{"formula": "YCrS3", "sg": "Pnma", "xc": "r2SCAN+rVV10", "splitting of the conduction edge between the spins [eV]": 0.00}
{"formula": "zinc-blende MgSe", "sg": "F-43m", "xc": "a fit to the RPA's screening (on r2SCAN's bands)", "inverse range of the screening [Å⁻¹]": 1.13}
{"formula": "YThW2N5", "sg": "P4/mmm", "xc": "the learned potential PET-MAD, at its own relaxed structure and not DFT's", "volume in a learned potential, at its own relaxed structure [Å³ per atom]": 12.65, "formation energy in a learned potential, at its own relaxed structures [eV per atom]": -1.150, "energy above rivals in a learned potential, at its own relaxed structures [meV per atom]": 148}
{"formula": "In2ZrBr6", "sg": "P4/mnc", "xc": "r²SCAN", "magnetic moment [μB/atom]": 0.00}
{"formula": "ZnNiF6", "sg": "R-3", "xc": "r²SCAN", "density [g/cm³]": 4.47, "energy above competing phases [meV/atom]": -99, "cohesive energy [eV/atom]": 3.48}
{"formula": "MnFe(PO4)2", "sg": "Pmc21", "xc": "r2SCAN+U", "density [g/cm³]": 3.65, "energy above competing phases [meV/atom]": 11}
{"formula": "LaCoO3", "sg": "Imma", "expt.": "LaCoO3 (Pm-3m): volume 11.15 Å³/atom (diffraction)", "xc": "r2SCAN+U", "volume [Å³/atom]": 11.5}
{"formula": "Pt4B3", "sg": "Cm", "xc": "PBE", "formation energy [eV/atom]": -0.12}